First-principles data

## BaAu2SiSe4 (I222)
r2SCAN+rVV10 results
calculated VBM–CBM gap: 0.90 eV

## AgGe3S8F48 (C2/m)
HSE06 results
calculated VBM–CBM gap: 1.81 eV

## zinc-blende AlAs (F-43m)
HSE06 results
calculated VBM–CBM gap: 2.10 eV
measured: band gap = 2.16 eV (298 K)

## yttrium bismuth niobium oxide YBi15Nb16O64 (P1)
HSE06 results
calculated VBM–CBM gap: 3.84 eV

## Ba3MoN3 (P63/m)
HSE06 results
calculated VBM–CBM gap: 0.00 eV

## palladium indium selenide Pd5InSe2 (I4/mmm)
r2SCAN results
calculated VBM–CBM gap: 0.00 eV

## lithium platinum fluoride Li2PtF6 (P42/mnm)
HSE06 results
calculated VBM–CBM gap: 4.82 eV

## Ta2Se3 (P21/m)
r2SCAN+rVV10 results
calculated VBM–CBM gap: 0.00 eV

## Al2C (P63/mmc)
HSE06 results
calculated VBM–CBM gap: 0.39 eV

## barium zinc sulfide BaZnS2 (Pnma)
HSE06 results
calculated VBM–CBM gap: 2.87 eV

## BaLa2ZnS5 (I4/mcm)
r2SCAN results
calculated VBM–CBM gap: 1.86 eV

## silver zinc aluminum telluride AgZn2AlTe4 (I-42m)
DD-RSH-CAM with spin-orbit coupling results
calculated VBM–CBM gap: 2.25 eV

## Mg16Hf7TcO32 (C2/m)
HSE06 results
calculated VBM–CBM gap: 3.75 eV

## Na2In2GeSe6 (Cc)
r2SCAN results
calculated VBM–CBM gap: 1.87 eV
measured: band gap = 2.47 eV (powder, UV-vis-NIR diffuse reflectance)

## silver aluminum chromium telluride AgAlCr4Te8 (F-43m)
r2SCAN results
calculated VBM–CBM gap: 0.18 eV

## Cu16GaAl15Se16S16 (C2)
r2SCANh results
calculated VBM–CBM gap: 2.50 eV